Calculated properties

* orthorhombic MoPt2 (Immm): DFT (PBEsol) density 18.11 g/cm³, mean distance to the nearest neighbour 2.714 Å, lattice constant a 2.743 Å, lattice constant b 3.935 Å, lattice constant c 8.260 Å, mean distance from the Mo site to its 12 nearest neighbours 2.755 Å; vs experimental value: a = 2.765, b = 3.938, c = 8.296 Å (diffraction, on the paper's own axes)
* B1 KI: DFT (PBEsol) density 3.237 g/cm³, mean distance to the nearest neighbour 3.492 Å, lattice constant a 6.984 Å, mean distance from the I site to its 6 nearest neighbours 3.492 Å; vs experimental value: density = 3.13 g/cm³ (B1), a = 7.066 Å (fcc, 298 K)
* HgZnS2 (R3m): DFT (PBEsol) density 6.170 g/cm³, mean distance to the nearest neighbour 2.376 Å, lattice constant a 3.956 Å, lattice constant c 19.66 Å, mean distance from the Hg site to its 4 nearest neighbours 2.515 Å
* rock-salt BaSe (Fm-3m), +1% biaxial strain in the (001) plane: DFT (PBEsol) density 5.008 g/cm³, mean distance to the nearest neighbour 3.269 Å, shortest distance from Se to its first shell of neighbours 3.269 Å, longest distance from Se to its first shell of neighbours 3.312 Å, strain normal to the (001) plane -0.291 %; vs experimental value: unstrained BaSe (cubic, Fm-3m): density = 5.02 g/cm³ (298 K)
* B2 YZn (Pm-3m), -1% biaxial strain in the (001) plane: DFT (PBEsol) density 5.923 g/cm³, mean distance to the nearest neighbour 3.040 Å, shortest distance from Y to its first shell of neighbours 3.040 Å, longest distance from Y to its first shell of neighbours 3.040 Å
* trigonal Ca3Sb2 (P-3m1): DFT (PBEsol) density 3.776 g/cm³, mean distance to the nearest neighbour 3.148 Å, lattice constant a 5.228 Å, lattice constant c 6.757 Å, mean distance from the Ca site to its first shell of neighbours 3.348 Å
* α-Sn, under biaxial strain of +1.5% in the (001) plane: DFT (PBEsol) density 5.558 g/cm³, mean distance to the nearest neighbour 2.846 Å, shortest distance from Sn to its first shell of neighbours 2.846 Å, longest distance from Sn to its first shell of neighbours 2.846 Å, strain normal to the (001) plane -1.570 %; vs experimental value: unstrained Sn (gray tin, Fd-3m): density = 5.75 g/cm³
* zinc-blende ZnSe (F-43m): DFT (PBEsol) density 5.370 g/cm³, mean distance to the nearest neighbour 2.438 Å, lattice constant a 5.631 Å, mean distance from the Se site to its 4 nearest neighbours 2.438 Å; vs experimental value: density = 5.266 g/cm³ (cubic, 300 K), a = 5.67 Å (cubic)
* tetragonal LuVSe4 (I41/amd): r2SCAN meta-GGA density 5.593 g/cm³, mean distance to the nearest neighbour 2.358 Å, lattice constant a 9.234 Å, lattice constant c 7.545 Å, mean distance from the Se site to its first shell of neighbours 2.253 Å
* fcc La (Fm-3m): DFT (PBEsol) density 6.758 g/cm³, mean distance to the nearest neighbour 3.641 Å, lattice constant a 5.149 Å, mean distance from the La site to its 12 nearest neighbours 3.641 Å; vs experimental value: density = 6.15 g/cm³ (fcc, 293 K), a = 5.305 Å (cubic)
* hexagonal V3N (P6322): DFT (PBEsol) density 6.208 g/cm³, mean distance to the nearest neighbour 1.947 Å, lattice constant a 4.777 Å, lattice constant c 4.517 Å, mean distance from the V site to its 2 nearest neighbours 1.947 Å; vs experimental value: V3N (phase not stated): density = 5.987 g/cm³ (X-ray density)
* trigonal Ti3Ru2Os (P-3m1): DFT (PBEsol) density 10.46 g/cm³, mean distance to the nearest neighbour 2.639 Å, lattice constant a 4.311 Å, lattice constant c 5.289 Å, mean distance from Os to its 8 nearest neighbours 2.642 Å, mean distance from Ru to its 8 nearest neighbours 2.641 Å
* hexagonal CdCuSi (P63/mmc): DFT (PBEsol) density 6.879 g/cm³, mean distance to the nearest neighbour 2.529 Å, lattice constant a 4.049 Å, lattice constant c 6.938 Å, mean distance from the Cd site to its 12 nearest neighbours 2.911 Å
* LaB6 (Pm-3m), +1% uniaxial strain along [001]: DFT (PBEsol) density 4.761 g/cm³, mean distance to the nearest neighbour 1.852 Å, shortest distance from La to its first shell of neighbours 3.036 Å, longest distance from La to its first shell of neighbours 3.048 Å, mean transverse strain -0.050 %; vs experimental value: unstrained LaB6 (cubic, CsCl type, Pm-3m): density = 4.72 g/cm³
* tetragonal MgZnO2 (P4/mmm): DFT (PBEsol) density 5.283 g/cm³, mean distance to the nearest neighbour 2.119 Å, mean distance from Mg to its 6 nearest neighbours 2.122 Å, mean distance from Zn to its 6 nearest neighbours 2.122 Å
* L12 TiPt3 (Pm-3m): DFT (PBEsol) density 17.73 g/cm³, mean distance to the nearest neighbour 2.757 Å, lattice constant a 3.899 Å, mean distance from the Pt site to its 12 nearest neighbours 2.757 Å; vs experimental value: a = 3.89 Å (L1_2)
* tetragonal ScGa2AlN4 (P-42m): DFT (PBEsol) density 4.689 g/cm³, mean distance to the nearest neighbour 1.942 Å, lattice constant a 4.579 Å, lattice constant c 4.516 Å, mean distance from the Sc site to its 4 nearest neighbours 2.055 Å
* calcite-type GaBO3: DFT (PBEsol) density 4.952 g/cm³, mean distance to the nearest neighbour 1.505 Å, lattice constant a 4.590 Å, lattice constant c 14.17 Å, mean distance from the Ga site to its 6 nearest neighbours 1.996 Å; vs experimental value: a = 4.566, c = 14.176 Å (100 K, diffraction)
* tetragonal CsInSe2 (I4/mcm): DFT (PBEsol) density 5.200 g/cm³, mean distance to the nearest neighbour 2.857 Å, lattice constant a 8.545 Å, lattice constant c 7.096 Å, mean distance from the Cs site to its 10 nearest neighbours 3.643 Å
* wurtzite GaN (P63mc): DFT (PBEsol) density 6.120 g/cm³, mean distance to the nearest neighbour 1.945 Å, lattice constant a 3.182 Å, lattice constant c 5.184 Å, mean distance from the Ga site to its 4 nearest neighbours 1.947 Å; vs experimental value: density = 6.15 g/cm³ (298 K), a = 3.19, c = 5.19 Å (hexagonal)
* W2RuAl5 (P4/mmm): DFT (PBEsol) density 8.521 g/cm³, mean distance to the nearest neighbour 2.682 Å, lattice constant a 3.793 Å, lattice constant c 8.175 Å, mean distance from the Ru site to its 12 nearest neighbours 2.726 Å
* zinc-blende CdS (F-43m): DFT (PBEsol) density 4.831 g/cm³, mean distance to the nearest neighbour 2.527 Å, lattice constant a 5.835 Å, mean distance from the S site to its 4 nearest neighbours 2.527 Å; vs experimental value: density = 4.82 g/cm³ (cubic), a = 5.83 Å (zincblende, 300 K)
* half-Heusler ScPtSb: DFT (PBEsol) density 9.553 g/cm³, mean distance to the nearest neighbour 2.733 Å, lattice constant a 6.313 Å, mean distance from the Sc site to its 4 nearest neighbours 2.733 Å; vs experimental value: a = 6.312 Å (powder)
* rhombohedral InBNAs (R3m): DFT (PBEsol) density 6.013 g/cm³, mean distance to the nearest neighbour 1.834 Å, lattice constant a 3.455 Å, lattice constant c 17.20 Å, mean distance from the As site to its 3 nearest neighbours 2.136 Å